First-principles data

According to PBE+D3(BJ), tetragonal SnO (biaxially strained by +3% in the (001) plane, cell otherwise fixed) has an energy difference ΔE with respect to the unstrained lattice of 15.30 meV/atom and a ⟨σ_∥⟩ (tension positive) of 4.664 GPa. At the Tersoff (force field) level, SiGe (P3m1) (+1% uniaxial strain along [1-100]) shows a mean atomic volume of 21.4 Å^3/atom. At the DFT-PBE level, VPtTe4 (P2/m, no. 10) (biaxially strained by -2% in the (001) plane) shows an electronic density of states near the Fermi level (within about 0.2 eV) of 0.509 states/eV per atom, a spin polarization near the Fermi level of 37.78 % and a max. atomic spin moment m_s of 2.062 μ_B. At the DFT (r2SCAN) level, Sr2Ca2As2O (Cmm2, no. 35) (biaxially strained by +2% in the (100) plane) shows a lattice parameter a of 6.566 Å, a b-axis length of 16.23 Å, a lattice parameter c of 6.815 Å, a D_calc of 3.854 g/cc, an average nearest-neighbor distance ⟨d_NN⟩ of 2.690 Å and a minimum distance from Sr to its nearest neighbors of 2.433 Å. At the EAM (force field) level, PdCo3 (Cmmm, no. 65) shows a compression modulus of 175 GPa. According to DFT-PBEsol, SnSi2CGe2 (P3m1) (+2% biaxial strain in the (0001) plane, other dimensions held) has an energy difference ΔE with respect to the unstrained lattice of 10.48 meV/atom and a ⟨σ_∥⟩ (tension positive) of 4.140 GPa. According to DFT-PBE, Ga2B2N3Sb (Amm2, no. 38) has a mean atomic volume of 22.9 Å^3/atom. At the DFT (r2SCAN) level, MgZnSiO4 (C2/m, no. 12) (-3% [010] uniaxial strain) (remark: doubtful) shows a harmonic mean of the directional hole effective masses of 1.571 m_0. At the SevenNet-l3i5 (machine-learned potential) level, TaNb3As2Sb2 (Pmm2, no. 25) shows an enthalpy of formation of -0.35 eV/atom. At the vdW-DF2 level, Sn3SiO8 (R-3, no. 148) (biaxially strained by +2.4% in the (0001) plane) (remark: doubtful) shows a harmonic mean of the directional hole effective masses of 2.311 m_0. According to DFT (r2SCAN), ScOCl (P4/nmm, no. 129) has a lowest optical-branch frequency at the BZ center (negative for an imaginary mode) of 47.11 cm⁻¹, an orientationally averaged electronic relative permittivity ε_r,∞ of 3.917, a polarization-averaged long-wavelength refractive index of 1.979 and an optical anisotropy Δn (n_e − n_o) of -0.268. According to HSE06@PBE, BaTeSe (Fmmm) (-1% biaxial strain in the (010) plane) has a calculated bandgap energy of 1.17 eV. At the DFT (LDA) level, Na2O (Pn-3m, no. 224) shows a second-order elastic constant C11 of 30.58 GPa, a second-order elastic constant C12 of 37.05 GPa and a second-order elastic constant C44 of 14.20 GPa. According to MACE-MPA-0 (machine-learned potential), a sheet of HfZrSn2Se8 (+2.4% in-plane uniaxial strain perpendicular to the shortest lattice vector, other dimensions fixed) has a lowest optical-branch frequency at the BZ center (negative for an imaginary mode) of 33.22 cm⁻¹. According to MACE-MPA-0 (machine-learned potential), MnCoPd6 (P4/mmm, no. 123) has a G_H of 61.41 GPa, an E_Hill of 161.9 GPa, a second-order elastic constant C11 of 197.6 GPa, a second-order elastic constant C12 of 126.8 GPa, a second-order elastic constant C13 of 124.1 GPa and a second-order elastic constant C33 of 192.8 GPa. At the EAM (force field) level, Cu2CoAl (P-3m1, no. 164) shows a mean atomic volume of 12.6 Å^3/atom. At the DFT (r2SCAN) level, TiV3O8 (Cm, no. 8) shows an electronic density of states near the Fermi level (within about 0.4 eV) of 0.246 states/eV per atom, a spin polarization near the Fermi level of 99.72 % and a max. atomic spin moment m_s of 1.230 μ_B. At the DFT-PBE level, Cd2Zn2PbGeO8 (Pmm2, no. 25) (+1.5% shear deformation between [100] and [010]) shows an energy difference ΔE with respect to the unstrained lattice of 0.306 meV/atom and a τ of 0.474 GPa. According to DFT (r2SCAN), ZrVSi4 (P2, no. 3) has an enthalpy of formation of -0.40 eV/atom. According to DFT-PBE, Co2NCl (P3m1) (remark: doubtful) has an electronic density of states near the Fermi level (within about 0.2 eV) of 0.951 states/eV per atom, a mean Fermi speed of 1.446 10⁵ m/s, a spin polarization near the Fermi level of -39.62 % and a max. atomic spin moment m_s of 1.529 μ_B. According to optB88-vdW, 1T-PtSe2 (P-3m1, no. 164) (biaxially strained by +2.4% in the (0001) plane) (remark: doubtful: it relaxed to a cell whose proportions differ from the given one's by over 8%) has a mean atomic volume of 22.2 Å^3/atom. Measurements on unstrained PtSe2 (P-3m1) find a volume of 20.18 Å³/atom (diffraction). At the hybrid DFT (HSE06) level, cubic BaTiO3 (Pm-3m, no. 221) (under an applied pressure of 6 GPa) shows a calculated minimum direct band gap of 3.321 eV. Measurements on BaTiO3 (Pm-3m) at ambient pressure find a band gap of 3.41 eV (thermal gap from high-temperature equilibrium conductivity (above 600 C), conductivity minimum vs PO2). At the HSEsol level, a sheet of CuAlTe2 (+3% in-plane uniaxial strain perpendicular to the shortest lattice vector) shows a calculated minimum direct band gap of 1.675 eV. At the HSE03 level, ScGaN2 (R-3m, no. 166) (biaxially strained by +1% in the (10-10) plane) shows a calculated bandgap energy of 2.45 eV.